| formula | space group | case | method | remark | result | experiment |
|---|---|---|---|---|---|---|
| As2 Ca1 O4 | P42/mbc | - | DFT (r2SCAN) | with most of the surface rearranged | weighted surface energy γ̄ (Wulff shape) 0.25 J/m²; proportion of the equilibrium particle surface occupied by the dominant facet type 98 %; Wulff shape flatness 1.07; Wulff shape elongation 1; particle sphericity from the Wulff construction 0.86; ΔE_f (5 nm particle) -1.821 eV atom⁻¹ | - |
| CsScTe2 | R-3m | - | DFT (r2SCAN) | - | calculated electronic band gap 1.16 eV | - |
| Al6 Ti1 Zr1 | P4/mmm | - | DFT (r2SCAN) | - | formation energy -0.46 eV atom⁻¹ | - |
| C2 Sn1 Zr3 | P63/mmc | - | DFT (r2SCAN) | - | calculated density 7.02 g cm⁻³; E_hull (compound itself excluded from the hull) -15 meV atom⁻¹; cohesive energy per atom 6.88 eV atom⁻¹; density of states at the Fermi level 0.28 per eV per atom | - |
| La3 Si4 | Immm | - | DFT (r2SCAN) | - | volume 24.0 Å³ per atom | - |
| Li2 S6 Sn1 Zn3 | P-421m | - | DFT (r2SCAN) | - | volume 20.6 Å³ per atom | - |
| full-Heusler Co2TiGa | - | - | DFT (r2SCAN) | - | formation energy -0.51 eV atom⁻¹ | formation enthalpy = -216.8 kJ/mol (powder, 298 K, high-temperature direct synthesis calorimetry) |
| CsCuTe | R-3 | (10-11) surface | DFT (r2SCAN) | - | ionization energy 3.13 eV | - |
| SiC | Pnnm | (901) surface | DFT (r2SCAN) | - | surface energy per unit area 2.77 J/m² | SiC (phase not stated): mean surface energy = 2.8 J/m² (ceramic) |
| nevskite (bismuth monoselenide) | - | - | r2SCAN+D4 | - | volume 30.4 Å³ per atom | BiSe (Fm-3m): volume = 26.87 Å³/atom (diffraction) |
| bismuthinite (Bi2S3) | Pnma | - | DFT (r2SCAN) | - | area-normalized exfoliation energy 17.2 meV Å⁻² | - |
| Ga1 Mn1 O3(011) surface | P-1 | - | DFT (r2SCAN) | - | surface energy per unit area 1.25 J/m² | - |
| LaAg3AlTa3O12 | R-3c | - | DFT (r2SCAN) | - | calculated density 8.48 g cm⁻³; E_hull (compound itself excluded from the hull) 69 meV atom⁻¹; cohesive energy per atom 6.25 eV atom⁻¹ | - |
| Eu3GaO | P21/m | - | DFT (r2SCAN) | - | formation energy -1.41 eV atom⁻¹ | - |
| Au1 Pd1 Zr1 | Pnma | - | DFT (r2SCAN) | - | magnetic moment 0.00 Bohr magnetons per atom | - |
| Na1 O3 W1 | P-1 | - | DFT (r2SCAN) | - | volume 11.7 Å³ per atom | Na1 O3 W1 (Pm-3m): volume = 11.41 Å³/atom (diffraction) |
| In1 Mn1 N2 | I-42d | - | DFT (r2SCAN) | - | maximum local magnetic moment 3.32 μB; net magnetization 0.85 T; unsigned degree of spin polarisation at E_F 100 %; energy advantage of parallel spin alignment over the best alternative arrangement 36 meV per magnetic atom | - |
| Cr1 O6 Sb1 Sn1 | P42nm | elements: metals | DFT (r2SCAN) | - | formation energy E_f of the most favorable swap defect between two different elements 0.26 eV | - |
| Cs4 O6 Sc3 | P-31m | - | DFT (r2SCAN) | the magnetic order is undecided | maximum local magnetic moment 0.02 μB; net magnetization 0.04 T | - |
| tetragonal rutile vanadium dioxide | - | - | DFT (r2SCAN) | - | volume 9.7 Å³ per atom | volume = 9.77 Å³/atom (diffraction) |
| CsMoSb | P63/m | - | r2SCAN+rVV10 | - | magnetic moment 0.00 Bohr magnetons per atom | - |
| Al12 Ba8 O25 | P-43m | - | hybrid DFT (HSE06) | - | volume 18.4 Å³ per atom | - |
| K4MgBr6 | R-3c | - | hybrid DFT (HSE06) | - | calculated smallest direct gap 5.44 eV | - |
| As2 Hf1 Mg1 | P-3m1 | - | DFT (r2SCAN) | - | calculated density 7.13 g cm⁻³; cohesive energy per atom 4.44 eV atom⁻¹; density of states at the Fermi level 0.181 per eV per atom | - |